DFT results

crystal  symmetry  case  theory  remark  result  observed
delafossite AgNiO2  R-3m, no. 166  -  HSE06 hybrid DFT  -  maximum local spin moment 1.200 μB  AgNiO2 (2H delafossite, charge-ordered tripled cell, P6322): ordered moment 1.552 μB (for Ni, 4 K, neutron powder diffraction)
monoclinic Gd2Ge2O7  C2/m, no. 12  -  EV93  -  maximum local spin moment 6.755 μB  -
Ga2V2O7  C2/m  (010) surface, 8.5 Å film  r2SCAN meta-GGA  -  maximum local spin moment 0.832 μB  -
TiVO3  P21/m  (010) surface, 10.1 Å film  r2SCAN meta-GGA  doubtful  maximum local spin moment 1.897 μB; DOS near EF (about ±0.2 eV) 0.196 states/eV per atom; spin polarization P close to the Fermi level 86.10 %  -
Ba  -  slab model of the (0001) surface, approximately 14 Å thick, with Eu on the outermost Ba sites  HSE06 hybrid DFT  -  maximum local spin moment 6.844 μB  -
cubic Cs2UBr6  Fm-3m, no. 225  (111) surface plane, 12.7 Å thick  r2SCAN meta-GGA  -  maximum local spin moment 2.086 μB  -
UPO4Cl  Cmcm  -  PBEsol+U  -  maximum local spin moment 1.656 μB  -
orthorhombic TaVO5  Pnma, no. 62  Al substitutional on vanadium (Al_{V}), substitution level 1/4  r2SCAN meta-GGA  -  maximum local spin moment 0.254 μB  -